Computed values

crystal, symmetry, case, functional, result, experiment
ordered Mg0.25Hg0.25Zn0.5S(110) slab, No. 121, -, r²SCAN, r2SCAN molecular adsorption energy of H2 -0.07 eV, -
Dion–Jacobson rubidium calcium tantalate, -, -, HSE, V/N 14 Å³/atom, volume 13.99 Å³/atom (diffraction)
Fe2WO6, No. 136, -, r²SCAN, V/N 11 Å³/atom, Fe2WO6 (Pbcn): volume 10.59 Å³/atom (diffraction)
Li3PaSe4, No. 13, H at an interstitial site, "r2SCAN, against HSE06's band edges", EC − ED 0.87 eV; ionisation energy of the defect's deepest level with respect to the closer band edge 0.87 eV; acceptor ionization energy ΔEA from the valence band edge 1.38 eV; defect formation energy of interstitial hydrogen in the +1 charge state for EF at the top of the valence band 0.15 eV, -